DFT results

## Bi2Ru (#58)
HSE06 hybrid DFT results
lowest ω_opt(Γ) (< 0 if imaginary): 65.05 cm^-1

## NiAg5In4 (C2/m), +2.4% biaxial strain in the (001) plane
r2SCAN meta-GGA results
a-axis lattice constant: 18.39 angstrom
unit-cell parameter b: 4.250 angstrom
c lattice constant: 5.462 angstrom
ρ_calc: 8.354 g/cm³
mean nearest-neighbor separation: 2.687 angstrom
minimum first-shell distance around Ni: 2.602 angstrom

## B3 BeTe, +4.5% shear strain between [110] and [001]
r²SCANh results
theoretical minimum direct energy gap: 4.065 eV
energy difference ΔE with respect to the unstrained lattice: 7.578 meV/atom
shearing stress (τ): 2.390 GPa
measured: unstrained BeTe (F-43m): smallest direct gap 4.1 eV (298 K)

## sulvanite-type Cu3TaS4 (P-43m)
DFT (PBEsol) results
atomic volume: 20.2 Å³ per atom

## Cr2NbO8Ti (#21)
SevenNet-l3i5 (machine-learned potential) results
remark: without LO-TO splitting
top zone-centre optical mode: 768 cm^-1

## Mo6P4Zr (#187)
SevenNet-0 (machine-learned potential) results
remark: without LO-TO splitting
top zone-centre optical mode: 349 cm^-1

## Co3O8P2 (#64)
MVS results
net magnetic moment μ: 0.69 μB per atom

## Li2Ni5Sn (#139)
DFT (PBEsol) results
second-order elastic constant C33: 137.0 GPa
second-order elastic constant C44: 90.97 GPa
polycrystalline Poisson's ratio ν (Hill average): 0.354
longitudinal sound velocity vl (polycrystalline): 4.653 km/s
vt (polycrystal): 2.213 km/s
θD from the mean sound velocity: 328.2 K

## AgW (#221), at 9 GPa
MACE-MPA-0 (machine-learned potential) results
remark: without LO-TO splitting
top zone-centre optical mode: 171 cm^-1

## Zr2WGe6 (C222)
HSEsol results
atomic volume: 16.4 Å³ per atom

## C5FeO5 (C2/c), at 2 GPa
DFT-LDA results
theoretical minimum direct energy gap: 3.498 eV

## Mg2Ir2Ga3 (C2/m), -1.2% biaxial strain in the (001) plane
PET-OMat-S (machine-learned potential) results
energy difference ΔE with respect to the unstrained lattice: 2.009 meV/atom
avg. in-plane stress (+ = tension): -1.599 GPa

## Co6Sc4TaZr (#139)
SevenNet-0 (machine-learned potential) results
heat of formation: -0.37 eV atom⁻¹

## LaLiPd (#189), on the lattice of MgLaPd
optPBE-vdW results
DOS near EF (about ±0.2 eV): 0.650 states/eV per atom

## Nb2ReS8W (#6)
SG4 results
DOS near EF (about ±0.4 eV): 0.275 states/eV per atom

## Hf5ZrSe8 (P1), -1% uniaxial strain along [001]
PET-MAD-S 1.6 (machine-learned potential) results
energy difference ΔE with respect to the unstrained lattice: 0.881 meV/atom
axial stress under uniaxial loading (tensile positive): -1.317 GPa

## PuTl3 (#221), +3% biaxial strain in the (111) plane
r2SCAN meta-GGA results
DOS near EF (about ±0.4 eV): 1.241 states/eV per atom
max. atomic spin moment ms: 5.553 Bohr magnetons

## Al3NbRu4 (#65), +1.6% biaxial strain in the (100) plane
PET-MAD-S 1.6 (machine-learned potential) results
atomic volume: 14.3 Å³ per atom

## Co4FeMnPt6 (#25)
HSEsol results
DOS near EF (about ±0.4 eV): 0.383 states/eV per atom
DOS spin polarization near EF: -38.43 %
max. atomic spin moment ms: 4.196 Bohr magnetons

## GdO4Y (#8), on the lattice of LuYO4
DD-RSH-CAM results
max. atomic spin moment ms: 6.922 Bohr magnetons

## orthorhombic AgCNS, +2% uniaxial strain along [001], other dimensions held
GW (G₀W₀@r²SCAN) results
theoretical energy gap: 3.89 eV
measured: AgCNS (C2/c): band gap 3.4 eV (powder, nanostructure, diffuse reflectance)

## chalcopyrite As2SiZn (#122), -3.6% biaxial strain in the (110) plane, other dimensions held
GW (G₀W₀@HSE06) results
theoretical minimum direct energy gap: 1.504 eV
measured: unstrained As2SiZn (chalcopyrite, I-42d): smallest direct gap 2.12 eV (300 K, A transition, pseudodirect material)

## Cd2Mg5S4Se3 (#160)
PET-MAD-S 1.6+D3(BJ) (machine-learned potential) results
second-order elastic constant C44: 15.26 GPa
polycrystalline Poisson's ratio ν (Hill average): 0.358
longitudinal sound velocity vl (polycrystalline): 4.759 km/s
vt (polycrystal): 2.236 km/s
θD from the mean sound velocity: 257.8 K

## Co2GePdSi2 (#123)
MS-PBEl results
R at 589 nm: 52.49 %
refractive index n (λ = 589 nm): 2.561
imaginary refractive index (589 nm): 2.981
refractive index n (λ = 193 nm): 2.282
imaginary refractive index (193 nm): 3.002